The (111) face of UAl₂ in Fd3̄m was studied in RPBE, where its adsorption energy of OH by RPBE equals -1.33 eV, its adsorption energy of Cl by RPBE equals -1.84 eV and its adsorption energy of Cl less that of OH by RPBE equals -0.51 eV.

LaAgC in C2/m was studied in r²SCAN+rVV10, where its volume equals 22 Å³/atom.

Within r²SCAN, the (101̄0) face of Li₄PtIn in P6/mmm is found to have a surface energy of 0.7 J/m2.

Within r²SCAN, YRu3B2 in P6/mmm is found to have a density of 8.76 g/cm³, an energy above competing phases of 9 meV/atom, a cohesive energy of 6.39 eV/atom and a states at Fermi level of 0.61 per eV per atom.

In the lab, Li2SO4 (A) shows a formation enthalpy of -342.8 kcal/mol (298 K). Li₂SO₄ in Fd3̄m was studied in r²SCAN, where its energy of formation equals -1.9 eV/atom.

In the lab, BaCuBi (P63/mmc) shows a volume of 30.43 Å³/atom (diffraction). Within r²SCAN+rVV10, BaCuBi in P6₃/mmc is found to have a volume of 30 Å³/atom.

Within our DFT code (LDA), the TiC/AlN/GaN heterostructure under −0.4% strain with a 14-monolayer barrier and In in plane 2 of the channel (remark: planes in order from the GaN) is found to have a sheet density of 26.9 10¹²/cm², a mean barrier height of 2.25 eV, a least buckling of a nitride plane of 0.55 Å, a depth of the electron gas of 3.43 Å and a subband splitting of 0.893 eV.

Within r²SCAN, ZrTcP in P-62m is found to have a density of 7.89 g/cm³, an energy above competing phases of -128 meV/atom, a cohesive energy of 6.28 eV/atom and a states at Fermi level of 0.51 per eV per atom.

Pb₂ZnTeO₆ in Fm3̄m was studied in r²SCAN+rVV10, where its density equals 9.22 g/cm³, its energy above competing phases equals 26 meV/atom and its cohesive energy equals 4.11 eV/atom.

Al/Ge co-doped 4H-SiC (N_Al = 10^20.5 cm⁻³, N_Ge = 10^19.8 cm⁻³, T_growth = 2200 °C, anion share = 1) was studied in VASP (PBEsol with hybrid band edges) (remark: in holes, at the solubility limit), where its log10 of the doping limit per cm³ equals 18.09.

Within r²SCAN, Co₂GaAl in Fm3̄m is found to have a volume of 12 Å³/atom.

Within r²SCAN, MgCuP in Pnma is found to have an energy of formation of -0.5 eV/atom.

ThSnI₆ in P3̄1c was studied in HSE06, where its calculated band gap equals 3.3 eV.

The (001) face of B₄AsP₃ in I4̄2m was studied in r²SCAN (remark: may be polar), where its surface energy equals 2.3 J/m2.

LiCrVO₄ in Imma was studied in r²SCAN+U, where its calculated band gap equals 1.0 eV.

Within r²SCAN+rVV10, ZnBeS₂ in P3m1 is found to have a net moment of 0.0 μB/atom.

Within r²SCAN+rVV10, LiRu₂Al₃ in Cmmm is found to have a volume of 13 Å³/atom.

Within r²SCAN, Ti₃Cd₂ in P3̄m1 is found to have an energy of formation of 0.0 eV/atom.

IrPbSn in F4̄3m was studied in r²SCAN, where its net moment equals 0.0 μB/atom.

Within our DFT code (PBEsol), Si: the Si(001) surface with 1 F added and 3 Si removed, structure 972ea4 is found to have an energy from the start of -0.19 eV.

LaSnI in R3̄m was studied in r²SCAN+rVV10, where its density equals 5.72 g/cm³, its cohesive energy equals 4.20 eV/atom and its states at Fermi level equals 0.356 per eV per atom.

The (112̄1) face of LaIrIn in P6̄2m was studied in PET-MAD, on structures that it relaxed and DFT didn't (remark: on the LaIr side of (11−21), nearest to In and Ir), where its energy of N2's fragments side by side by a learned potential, which relaxed the structures equals 0.17 eV.

YBi₂O₄Cl in P4/mmm was studied in HSE06, where its calculated least direct gap equals 2.78 eV.

Within r²SCAN, Ta₈Nb₂Hg₄C₅ in P3̄m1 is found to have a density of 13.73 g/cm³, an energy above competing phases of 24 meV/atom, a cohesive energy of 6.64 eV/atom and a states at Fermi level of 0.29 per eV per atom.

BaTiF6 in R-3m was studied in LDA, where its volume equals 13 Å³/atom.

Within HSE (25% exact exchange in Si, 33% in Ge) defect energies with mass action, Si, doped with 10^20 cm⁻³ Ga, grown at 1200 °C with 10^−2 bar of hydrogen, annealed at 375 °C is found to have a log10 of the holes per cm³ of 20.00, a log10 of the solubility per cm³ of 20.06 and a supersaturation of -0.0361 eV.

Within r²SCAN+rVV10, Y2ZrSb2 in I4/mmm is found to have a net moment of 0.0 μB/atom.

The (110) surface of CaPd2Sb in Fm-3m was studied in r²SCAN, where its surface energy equals 0.6 J/m2.

IrTeSe in Pnma was studied in r²SCAN, where its volume equals 22 Å³/atom.

EuOs2Si2 in I4/mmm was studied in r²SCAN, where its largest atomic moment equals 6.69 μB, its magnetisation equals 0.94 T, its size of the spin polarisation at Fermi level equals 39 % and its lead of parallel spins over the best other order equals 24 meV per magnetic atom.

Cs2LiIr3Ga4 in I4/mmm was studied in PBE, where its calculated band gap equals 0.0 eV.

Nb₅Ge₂B in I4/mcm was studied in r²SCAN, where its energy of formation equals -0.5 eV/atom.